DFT results

ordered In$_{0.5}$Sc$_{0.5}$N (P3m1) by DFT-HSE06 -> calculated electronic band gap 2.5 eV
alpha-GeSe (Pnma), atomically thin sheet, 3-layer by HSE06@PBE -> calculated electronic band gap 1.4 eV [expt.: GeSe (Pnma): band gap 1.26 eV (nanostructure, 4 layers, diffuse reflectance)]
ordered Cd$_{0.5}$Hg$_{0.5}$S(100) surface (Pmn2$_1$), 4.2 Å thick film by HSE06@PBE -> calculated electronic band gap 2.8 eV
Re2S3Se (P3m1) by LAK -> calculated electronic band gap 0.0 eV